Calculated properties

DFT (LDA) run on cubic VMn (Pm-3m) finished: computed Eg = 0.00 eV
SCAN run on tetragonal PbZnS2 (P-4m2) finished: computed Eg = 0.85 eV
PBE+D2 run on alpha-zirconium nitride chloride finished: computed Eg = 1.84 eV [experiment: ZrNCl (R-3m): band gap = 3.0 eV]
PBE+D3(BJ) run on HfZrS4 (P2/m), -2% biaxial strain in the (100) plane finished: computed Eg = 0.59 eV
B3LYP run on cubic PbHfO3 (Pm-3m) finished: computed Eg = 4.00 eV [experiment: PbHfO3 (perovskite, Pbam): band gap = 3.4 eV (optical measurement)]
r2SCAN+rVV10 run on hexagonal ReWS4 (P-6m2), using the TaWS4 cell parameters finished: computed Eg = 0.00 eV
DFT-HSE06 run on monoclinic Ta3VO10 (Pm), pressurized to 10 GPa finished: computed Eg = 3.03 eV
vdW-DF-cx run on monoclinic HfSeTe (P2/m), uniaxially strained by +2.4% along [100], zero transverse strain finished: computed Eg = 0.00 eV